DFT results

* AlInAsSb (R3m, rhombohedral), under biaxial strain of -3.6% in the (0001) plane: DFT-PBE lattice constant a 4.238 Å, lattice constant c 21.84 Å, density 4.964 g/cm³, mean distance to the nearest neighbour 2.554 Å, shortest distance from Al to its first shell of neighbours 2.472 Å, longest distance from Al to its first shell of neighbours 2.636 Å
* Al5InN5Sb (P3m1, trigonal), under biaxial strain of +1% in the (0001) plane: DFT-PBEsol lattice constant a 3.199 Å, lattice constant c 18.43 Å, density 4.490 g/cm³, mean distance to the nearest neighbour 1.988 Å, shortest distance from Sb to its first shell of neighbours 2.888 Å, longest distance from Sb to its first shell of neighbours 3.365 Å
* AlGaB2N4 (P3m1, trigonal), at a pressure of 8 GPa: PBE+D3(BJ) lattice constant a 2.586 Å, lattice constant c 12.53 Å, density 3.991 g/cm³, mean distance to the nearest neighbour 1.733 Å, shortest distance from N to its first shell of neighbours 1.493 Å, longest distance from N to its first shell of neighbours 2.086 Å
* WTaS2Se2 (P3m1, trigonal), under biaxial strain of -1.5% in the (0001) plane: PBE+D3(BJ) lattice constant a 3.240 Å, lattice constant c 12.40 Å, density 8.640 g/cm³, mean distance to the nearest neighbour 2.470 Å, shortest distance from S to its first shell of neighbours 2.415 Å, longest distance from S to its first shell of neighbours 2.441 Å
* ScAlN2 (P3m1), -3.6% uniaxial strain along [11-20]: DFT-PBEsol lattice constant a 3.313 Å, lattice constant c 5.218 Å, density 3.421 g/cm³, mean distance to the nearest neighbour 1.931 Å, shortest distance from N to its first shell of neighbours 1.881 Å, longest distance from N to its first shell of neighbours 2.143 Å
* Hg2SSe (P-4m2, tetragonal): DFT-PBEsol lattice constant a 4.253 Å, lattice constant c 6.021 Å, density 7.809 g/cm³, mean distance to the nearest neighbour 2.585 Å
* Al2SeS (P-6m2, hexagonal), P-6m2 ordering, 33% unlike pairs: r2SCAN+D3(BJ) lattice constant a 3.647 Å, lattice constant c 16.12 Å, density 2.951 g/cm³, mean distance to the nearest neighbour 2.373 Å
* CdGe2Br6 (P-3m1): rVV10 lattice constant a 4.054 Å, lattice constant c 18.86 Å, density 4.557 g/cm³, mean distance to the nearest neighbour 2.851 Å
* NaNbO3 (Amm2): DFT-PBEsol lattice constant a 3.912 Å, lattice constant b 5.594 Å, lattice constant c 5.644 Å, density 4.407 g/cm³, mean distance to the nearest neighbour 2.016 Å; vs expt.: NaNbO3 (orthorhombic, Pbcm): density 4.55 g/cm³
* Zr2Hf3N5 (R-3m, rhombohedral): DFT-r2SCAN lattice constant a 3.208 Å, lattice constant c 39.49 Å, density 11.15 g/cm³, mean distance to the nearest neighbour 2.247 Å, shortest distance from N to its first shell of neighbours 2.217 Å, longest distance from N to its first shell of neighbours 2.323 Å
* NiCoRuSi6 (P3m1, trigonal), under biaxial strain of +1% in the (0001) plane: DFT-PBEsol lattice constant a 3.850 Å, lattice constant c 9.498 Å, density 5.274 g/cm³, mean distance to the nearest neighbour 2.322 Å, shortest distance from Co to its first shell of neighbours 2.257 Å, longest distance from Co to its first shell of neighbours 2.357 Å
* B4P3N (P-43m, cubic): DFT-PBE lattice constant a 4.339 Å, density 3.052 g/cm³, mean distance to the nearest neighbour 1.796 Å
* FeTa3S6 (P6322, hexagonal), under uniaxial strain of -1.5% in the [0001] direction: DFT-PBEsol lattice constant a 5.677 Å, lattice constant c 11.26 Å, density 8.356 g/cm³, mean distance to the nearest neighbour 2.314 Å, shortest distance from Ta to its first shell of neighbours 2.437 Å, longest distance from Ta to its first shell of neighbours 2.474 Å; vs expt.: unstrained FeTa3S6 (ordered 2s-NbS2 superstructure, P6322): a = 5.739, c = 12.289 Å (X-ray powder diffraction)
* Nb2EuK2O7 (I4/mmm, tetragonal): PBE+U lattice constant a 4.045 Å, lattice constant c 22.01 Å
* NbTaO4 (Cmmm, orthorhombic), at a pressure of 5 GPa: DFT-r2SCAN lattice constant a 6.952 Å, lattice constant b 6.961 Å, lattice constant c 2.871 Å, density 8.076 g/cm³, mean distance to the nearest neighbour 1.997 Å, shortest distance from Nb to its first shell of neighbours 2.012 Å
* TiBaO3 (Amm2, orthorhombic): DFT-PBE lattice constant a 3.982 Å, lattice constant b 5.807 Å, lattice constant c 5.859 Å, density 5.716 g/cm³, mean distance to the nearest neighbour 2.069 Å, shortest distance from Ba to its first shell of neighbours 2.792 Å; vs expt.: a = 3.99, b = 5.669, c = 5.682 Å (diffraction, on the paper's own axes); TiBaO3 (tetragonal, P4mm): density 6.08 g/cm³ (293 K)